DFT results

Task: estimate the GGA-PBEsol result for Zr4FeGa [P4/mcc].
Answer: cell volume per atom 18.9 Å³ per atom

Q: What does GGA-PBEsol give for CrB-type NbB [Cmcm] (+1.5% biaxial strain in the (001) plane)?
A: The cell volume per atom is 11.5 Å³ per atom.
Experimentally, unstrained NbB (Cmcm) has a volume of 11.39 Å³/atom (diffraction).